1. Cd2Zn5S6Se (space group R3m, rhombohedral): SevenNet-l3i5 (machine-learned potential) (remark: without LO-TO splitting) highest zone-center phonon 316 cm⁻¹
2. MnP-type NiGe, under biaxial strain of +3% in the (001) plane: vdW-DF-C09 volume 13.7 Å³ per atom; vs experiment: unstrained NiGe (Pnma): volume 13.40 Å³/atom (diffraction)
3. RbNaSe (space group F-43m, cubic): r2SCAN (remark: doubtful) hole mass (harmonic mean over directions) 2.550 m_e
4. Ca2Hg3Ge (space group R-3m, rhombohedral): PET-OMat-S (machine-learned potential) (remark: without LO-TO splitting) highest zone-center phonon 161 cm⁻¹
5. LaB2C2 (space group P4/mbm), +1% biaxial strain in the (001) plane: PBE lattice constant a 5.456 Å, lattice constant c 3.965 Å, density 5.194 g/cm³, mean distance to the nearest neighbour 1.812 Å, shortest distance from La to its first shell of neighbours 2.851 Å, longest distance from La to its first shell of neighbours 2.897 Å; vs experiment: unstrained LaB2C2 (P4/mbm): a = 5.402, c = 3.959 Å (diffraction)
6. SiGe (space group P3m1), -0.5% uniaxial strain along [1-100]: Tersoff (force field) volume 21.2 Å³ per atom
7. tetragonal LaC2, uniaxial strain ∥ [001]: +1.6%: MACE-MPA-0 (machine-learned potential) energy relative to the unstrained cell 4.493 meV/atom, uniaxial stress, positive in tension 5.126 GPa
8. BaCaTi2O6 (space group Pmm2): revTPSS (remark: doubtful: it includes the strain energy of another functional's geometry) formation energy -3.10 eV per atom
9. ZrTi3Si4 (space group Pmmm, orthorhombic): PBEsol volume 15.0 Å³ per atom
10. NaBiSn2O6 (space group P4mm, tetragonal), same cell size and shape as NaBiTi2O6: PBE mean distance to the nearest neighbour 2.054 Å, mean distance from the Sn site to its first shell of neighbours 1.944 Å
11. PdCrO2 (space group C2/m, monoclinic), under biaxial strain of +1.5% in the (001) plane: PBE volume 11.6 Å³ per atom
12. InCu3O2 (space group Cmce, orthorhombic): PBEsol (remark: doubtful) lattice constant a 5.855 Å, lattice constant c 8.658 Å